Simulation summary

## Si5C4Ge [Imm2], -2% uniaxial strain along [010]
r2SCAN results
V/N: 11.8 Å³/atom

## tetragonal Al₂InPAs₂ [I4̄m2]
SevenNet-0 (machine-learned potential) results
V/N: 24.3 Å³/atom

## rhombohedral Fe₄Eu₃Dy₁₀Mg₇ [R3m]
PBE+U results
V/N: 26.6 Å³/atom

## monoclinic Sb₄Se₃SI₄ [Pm], uniaxially strained by -1% along [100]
PBE+D3(BJ) results
V/N: 30.1 Å³/atom

## β-MnO2 [P42/mnm]
LDA results
V/N: 8.8 Å³/atom
experimental value: volume = 9.21 Å³/atom (diffraction)

## pyrargyrite (Ag₃SbS₃), under 2 GPa pressure
PBE results
V/N: 22.1 Å³/atom
experimental value: Ag3SbS3 (R3c) at ambient pressure: volume = 21.91 Å³/atom (diffraction)

## monoclinic Al₅Cu₂Ni₂Ir [Cm], (001)-plane biaxial strain: -1%
PET-OMat-S (machine-learned potential) results
V/N: 13.7 Å³/atom

## LuMn4Al8 [I4/mmm]
PBE results
V/N: 14.4 Å³/atom